Calculated properties

We ran DFT-LDA on Ag12Al5Ga (P-62m) and found that its calculated band gap is 0.0 eV.
When cadmium zinc oxide (CdZn₂O₃) (P3m1, No. 156) (+2.25% (101̄0) biaxial strain, out-of-plane dimension fixed) is calculated with revPBE0, the calculated band gap is 1.9 eV.
When molybdenum tin selenide (MoSn₃Se₈) (P3m1, No. 156) is calculated with rev-vdW-DF2, the calculated band gap is 0.0 eV.
When gold indium antimonide (Au₃InSb₂) (Cmcm, No. 63) (uniaxial [100] strain of +2%, laterally clamped) is calculated with r2SCAN meta-GGA, the calculated band gap is 0.0 eV.
We ran OFR2 on the Rh-Cu compound RhCu₇ (Fm3̄m, No. 225) ((001) biaxial strain, ε = +2%) and found that its calculated band gap is 0.0 eV.
We ran r2SCAN meta-GGA on the Ru-Co-Ni compound Ru₂Co₂Ni₃ (Cmmm, No. 65) (with the lattice vectors of Fe₂Co₂Ni₃) and found that its calculated band gap is 0.0 eV.
When GaSb (I-4m2) is calculated with rev-vdW-DF2, the calculated band gap is 0.0 eV. Experiment gives GaSb (sphalerite, F-43m) a band gap of 0.72 eV.
When Ag₂ZnSnS₂Te₂ (Ama2, No. 40) is calculated with DFT-LDA, the calculated band gap is 0.0 eV.
We ran HSEsol on CoPtSe4 (P2/m) and found that its calculated band gap is 0.0 eV.
When Mg3Zn4Si2 (P-62m) is calculated with HSEsol+SOC, the calculated band gap is 0.0 eV.
We ran HSE06 hybrid DFT on ordered In₂.₅Ga₀.₅AlNP₃ (Cm, No. 8) ([001] axis strained uniaxially by -2%) and found that its calculated band gap is 0.0 eV.
We ran DFT (PBEsol) on V5MnFe4 (P4/mmm) and found that its calculated band gap is 0.0 eV.
We ran vdW-DF2 on niobium iridium germanide (Nb₂IrGe₂) (P4/mbm, No. 127) and found that its calculated band gap is 0.0 eV.
We ran r2SCAN meta-GGA on LaRuPbSi (P21/m) (-1% uniaxial strain along [010]) and found that its calculated band gap is 0.0 eV.
When lead niobium oxide (Pb₃Nb₂O₈) (R3̄m, No. 166) (with the lattice vectors of Ba₃Nb₂O₈) is calculated with HSE06 hybrid DFT, the calculated band gap is 4.4 eV. Measurements on unstrained Pb3Nb2O8 (phase not stated) find a band gap of 2.72 eV.
We ran HSE06 hybrid DFT on C4H24F12N12Zr2 (P-1) (remark: doubtful: this method may have relaxed the cell to another structure than the given one) and found that its calculated band gap is 6.8 eV.
When B2 PdAl (Pm3̄m, No. 221) is calculated with rev-vdW-DF2, the calculated band gap is 0.0 eV.
We ran mBJ on hexagonal diamond Si (P6₃/mmc, No. 194) and found that its calculated band gap is 1.1 eV. As measured, it has a band gap of 1.2 eV (4-layer polytype, optical transmission).
When ordered In₀.₅Sc₀.₅BN₂ (I4̄2m, No. 121) (with the lattice vectors of InGaB₂N₄) is calculated with DD-r2SCANH, the calculated band gap is 3.4 eV.
When the Li-Nb-Ru-Pb compound LiNbRuPb (F4̄3m, No. 216) is calculated with r2SCAN meta-GGA, the calculated band gap is 0.7 eV.
When niobium ruthenium iridium oxide (Nb₂RuIrO₈) (Imm2, No. 44) ((001) biaxial strain, ε = +1.5%) is calculated with HSE06 hybrid DFT, the calculated band gap is 1.4 eV.
When sodium lutetium telluride (NaLuTe₂) (P6̄m2, No. 187) is calculated with HISS, the calculated band gap is 0.0 eV.
When HfZrTiN3 (P21/m) is calculated with LAK, the calculated band gap is 0.0 eV.
We ran HISS on Si4CSn2Ge (P1) (Cm order with 100% unlike pairs) and found that its calculated band gap is 0.0 eV.